In experiments on In (I4/mmm) at ambient pressure, the resistivity is 8.33 μΩ cm (in the basal plane, 298 K) and the electron–phonon coupling constant is 0.81. In experiments on In (tetragonal, I4/mmm) at ambient pressure, the resistivity is 8 μΩ cm (single crystal, along c, 298 K). Within GGA-PBEsol, In (I4/mmm) (at 2 GPa) is found to have a resistivity from phonons at 300 K (in the basal plane) of 5.994 μΩ cm, a resistivity from phonons at 300 K (along c) of 6.535 μΩ cm, an electron-phonon coupling constant λ of 0.786 and an electrons' mean free path at 300 K of 11.32 nm.

When unstrained Ti2AlN (MAX phase, P63/mmc) is measured, the resistivity is 25 μΩ cm (300 K, residual resistivity ratio 8.5). When unstrained Ti2AlN (P63/mmc) is measured, the resistivity is 25 μΩ cm (ceramic). Ti2AlN (P63/mmc) (+2.4% biaxial strain in the (0001) plane) was studied in GGA-PBEsol, where its resistivity from phonons at 300 K (in the basal plane) equals 18.25 μΩ cm, its resistivity from phonons at 300 K (along c) equals 25.41 μΩ cm, its electron-phonon coupling constant λ equals 0.286 and its electrons' mean free path at 300 K equals 7.836 nm.

Within r²SCAN, NbVC2 (P-6m2, #187) is found to have a resistivity from phonons at 300 K (in the basal plane) of 39.23 μΩ cm, a resistivity from phonons at 300 K (along c) of 15.13 μΩ cm, an electron-phonon coupling constant λ of 1.434 and an electrons' mean free path at 300 K of 4.008 nm.

In the lab, unstrained AuIn2 (Fm-3m) shows a resistivity of 8 μΩ cm (295 K, quoted from Jan et al.) and a resistivity of 6.3 μΩ cm (273 K). Within GGA-PBEsol, blue gold (AuIn2) ([001] axis strained uniaxially by +0.5%) is found to have a resistivity from phonons at 300 K (in the basal plane) of 7.839 μΩ cm, a resistivity from phonons at 300 K (along c) of 7.701 μΩ cm, an electron-phonon coupling constant λ of 0.393 and an electrons' mean free path at 300 K of 15.29 nm.

When Be (P63/mmc) at ambient pressure is measured, the resistivity is 3.12 μΩ cm (in the basal plane, 298 K). beryllium (P63/mmc, #194) (under 10 GPa) was studied in GGA-PBEsol (remark: doubtful), where its resistivity from phonons at 300 K (in the basal plane) equals 2.534 μΩ cm.

TiCuAl2 (P-6m2, #187) was studied in r²SCAN (remark: doubtful), where its resistivity from phonons at 300 K (in the basal plane) equals 12.65 μΩ cm and its electron-phonon coupling constant λ equals 0.307.

In experiments on NbN (Fm-3m) at ambient pressure, the electron–phonon coupling constant is 0.906 (by McMillan's formula). In experiments on NbN (fcc, Fm-3m) at ambient pressure, the resistivity is 78 μΩ cm. In experiments on NbN (phase not stated) at ambient pressure, the resistivity is 60 μΩ cm (300 K, prepared by powder nitridation). Within GGA-PBEsol, WC-type NbN (P-6m2) (at 4.5 GPa) (remark: doubtful) is found to have a resistivity from phonons at 300 K (in the basal plane) of 26.14 μΩ cm, a resistivity from phonons at 300 K (along c) of 36.20 μΩ cm, an electron-phonon coupling constant λ of 0.103 and an electrons' mean free path at 300 K of 21.69 nm.

WMoCuAl5 (P4/mmm, #123) was studied in GGA-PBEsol (remark: doubtful), where its resistivity from phonons at 300 K (in the basal plane) equals 31.70 μΩ cm, its resistivity from phonons at 300 K (along c) equals 16.31 μΩ cm, its electron-phonon coupling constant λ equals 0.114 and its electrons' mean free path at 300 K equals 28.09 nm.

Measurements on unstrained Ta (Im-3m) find a resistivity of 13.5 μΩ cm (bulk) and an electron–phonon coupling constant of 0.78 (inversion of superconducting tunnelling spectra). Measurements on unstrained Ta (body-centered cubic, Im-3m) find a resistivity of 13.5 μΩ cm (293 K). Within GGA-PBEsol, bcc elemental tantalum (-0.5% (001) biaxial strain) is found to have a resistivity from phonons at 300 K (in the basal plane) of 12.10 μΩ cm, a resistivity from phonons at 300 K (along c) of 12.36 μΩ cm, an electron-phonon coupling constant λ of 0.931 and an electrons' mean free path at 300 K of 3.760 nm.

Within GGA-PBEsol, AgAl (P3m1, #156) is found to have a resistivity from phonons at 300 K (in the basal plane) of 8.773 μΩ cm, a resistivity from phonons at 300 K (along c) of 9.350 μΩ cm, an electron-phonon coupling constant λ of 0.421 and an electrons' mean free path at 300 K of 14.88 nm.

In experiments on unstrained Li (Im-3m), the resistivity is 9.35 μΩ cm (298 K). In experiments on unstrained Li (bcc, Im-3m), the resistivity is 9.32 μΩ cm (295 K, residual resistivity subtracted). In experiments on unstrained Li (phase not stated), the electron–phonon coupling constant is 0.25 (point-contact (transport-like) lambda, free-electron model, point-contact spectroscopy). hcp elemental lithium (P63/mmc, #194) ([0001] axis strained uniaxially by -3%) was studied in GGA-PBEsol, where its resistivity from phonons at 300 K (in the basal plane) equals 10.31 μΩ cm, its resistivity from phonons at 300 K (along c) equals 9.268 μΩ cm, its electron-phonon coupling constant λ equals 0.357 and its electrons' mean free path at 300 K equals 10.52 nm.

Experiment gives unstrained WC (P-6m2) a resistivity of 19.2 μΩ cm (printed as conductivity). Experiment gives unstrained WC (WC type, P-6m2) a resistivity of 19.2 μΩ cm. Within GGA-PBEsol, hexagonal WC (P-6m2) (+1.2% uniaxial strain along [0001]) is found to have a resistivity from phonons at 300 K (in the basal plane) of 12.40 μΩ cm, a resistivity from phonons at 300 K (along c) of 9.893 μΩ cm, an electron-phonon coupling constant λ of 0.153 and an electrons' mean free path at 300 K of 26.24 nm.